{"formula": "rhombohedral Pt2Cu3", "sg": "R-3m", "xc": "PET-OMat-S (machine-learned potential)", "V/N [A^3/atom]": 13.6}
{"formula": "theta-TaN", "sg": "P-6m2", "case": "-1.2% biaxial strain in the (10-10) plane", "experiment": "unstrained TaN (P-6m2): volume 10.78 Å³/atom (diffraction)", "xc": "MACE-MPA-0 (machine-learned potential)", "V/N [A^3/atom]": 10.7}
{"formula": "monoclinic Ag3POSe3", "sg": "Cm", "xc": "DFT (PBEsol)", "V/N [A^3/atom]": 22.0}
{"formula": "V8Hg", "sg": "I4/mmm", "xc": "DFT (PBEsol)", "V/N [A^3/atom]": 13.7}
{"formula": "monoclinic La4AgS7", "sg": "C2/m", "case": "(010) biaxial strain, ε = -1.2%", "xc": "r2SCAN meta-GGA", "V/N [A^3/atom]": 24.9}
{"formula": "rhombohedral La4Zn3", "sg": "R-3", "xc": "HISS", "V/N [A^3/atom]": 28.3}
{"formula": "orthorhombic SrYAgSe3", "sg": "Cmcm", "case": "(100) biaxial strain, ε = +1%", "xc": "r2SCAN meta-GGA", "V/N [A^3/atom]": 26.2}
{"formula": "Nb2CoAl3", "sg": "R-3m", "xc": "SevenNet-l3i5 (machine-learned potential)", "V/N [A^3/atom]": 14.9}